monoclinic Br2GeI (C2/m, monoclinic), 2 GPa | optB88-vdW (remark: without LO-TO splitting) | highest optical phonon frequency at Γ: 301 cm⁻¹
Hg2Zn3Se4Te (R3m) | MACE-MPA-0 (machine-learned potential) | B0: 46 GPa
orthorhombic AuCaSrZn (Amm2, orthorhombic) | PBEsol | B0: 38 GPa
BiGaO3 (Pcca) | HSE06 | computed VBM–CBM gap: 3.14 eV
LaYMo2N6 (Pm), -2.4% uniaxial strain along [001] | HSE06 | computed direct gap Eg,dir: 2.334 eV
orthorhombic Cu2GeMnS2Te2 (Fmm2, orthorhombic) | r2SCAN | cell volume per atom: 23.0 Å³ per atom
rhombohedral Cd3Hg2SSe4 (R3m, rhombohedral) | PBEsol | E_f: -0.43 eV per atom
tetragonal AcCsF4 (P4/mmm, tetragonal) | HSE06+BSE | refractive index n at 589 nm with electron-hole interaction: 1.604
ScAuSn (P63mc) | PBEsol | (ρλ)_c: 94.23 10⁻¹⁶ Ω m²
HfZr3Ge2N2 (P3m1) | PBEsol | B0: 171 GPa
ZnSiN2 (R-3m), at 6 GPa | HSE06@PBE | computed direct gap Eg,dir: 4.442 eV
orthorhombic Ba2SnZn3 (Pmm2, orthorhombic) | PBEsol+D3(BJ) | average DOS within approximately ±0.2 eV of the Fermi level: 0.683 states/eV per atom
hexagonal AuCaSb (P63mc, hexagonal) | PET-OMat-S (machine-learned potential) | cell volume per atom: 25.4 Å³ per atom; vs lab value: AuCaSb (P63/mmc): volume 23.85 Å³/atom (diffraction)
tetragonal CuHfNb (P4/nmm, tetragonal) | r2SCAN | E_f: -0.10 eV per atom
trigonal IInO6Sr (P312, trigonal) | LDA | ⟨ε∞⟩: 3.428 | static refractive index n(0) averaged over directions: 1.852 | Δn (ne − no): -0.157
trigonal FK2O2Ru (P-3m1, trigonal) | LDA | average DOS within approximately ±0.2 eV of the Fermi level: 0.704 states/eV per atom | spin polarization near the Fermi level: -19.12 % | maximum local spin moment: 0.276 μ_B
Sr3Mg2As4 (C2/m) | GAM | cell volume per atom: 27.9 Å³ per atom
monoclinic O6SrV2 (C2/m, monoclinic) | CHGNet 0.3.0 (machine-learned potential) | B0: 61 GPa
monoclinic Hf3N4 (C2/m, monoclinic) | HSE12s | computed VBM–CBM gap: 1.96 eV; vs lab value: Hf3N4 (cubic (c-Hf3N4), I-43d): band gap 1.8 eV
trigonal CdSeTeZn (P3m1, trigonal) | Stillinger-Weber (force field) | cell volume per atom: 27.9 Å³ per atom
tetragonal AgLiMgTe2 (I-4m2, tetragonal) | HSE06 | computed VBM–CBM gap: 1.54 eV
cubic Nb3Zn (Pm-3n, cubic) | PET-OMat-S (machine-learned potential) | B0: 144 GPa
hexagonal CMgTi2 (P63/mmc, hexagonal) | PBEsol (remark: without LO-TO splitting) | highest optical phonon frequency at Γ: 654 cm⁻¹
HfPt2SSe5 (P3m1) | r2SCAN | computed direct gap Eg,dir: 1.002 eV
Pt3Cd (Pm-3m), on the lattice of Pt3Ag | HISS (remark: doubtful: differences from other cells or methods may come from unequal k-meshes, smearings or other settings; without LO-TO splitting) | highest optical phonon frequency at Γ: 209 cm⁻¹
LaAlSeS (Pm), +0.8% biaxial strain in the (001) plane | LDA | strain energy Es: 1.211 meV atom⁻¹ | average in-plane stress (tensile positive): 1.071 GPa
hexagonal In3Ir2Mg3Rh (P-62m, hexagonal) | SevenNet-l3i5 (machine-learned potential) | modulus of rigidity (Hill average): 31.11 GPa | Young's modulus (Voigt–Reuss–Hill average): 85.25 GPa | C11: 177.6 GPa | C12: 106.2 GPa | C13: 85.28 GPa | C33: 116.4 GPa
tetragonal Ni2RhSn (P4/mmm, tetragonal) | PBEsol | C12: 178.6 GPa | C13: 156.0 GPa | C33: 258.4 GPa | C44: 108.2 GPa | maximum local spin moment: 0.195 μ_B | isotropic Poisson ratio (VRH): 0.315
SrPt3Zn2 (P6/mmm) | SevenNet-0 (machine-learned potential) (remark: without LO-TO splitting) | highest optical phonon frequency at Γ: 199 cm⁻¹
monoclinic ordered Al0.5Sc0.5N (C2/m, monoclinic), biaxially strained by -1.5% in the (100) plane | RS-DDH | computed direct gap Eg,dir: 2.272 eV
GdSnO (C2/m) | r2SCAN | magnetic moment per atom: 0.00 μB/atom
tetragonal CdGaZr4 (I422, tetragonal), uniaxially strained by -2% along [110] | MACE-MPA-0 (machine-learned potential) | strain energy Es: 1.824 meV atom⁻¹ | stress along the uniaxial loading direction (positive for tension): -1.319 GPa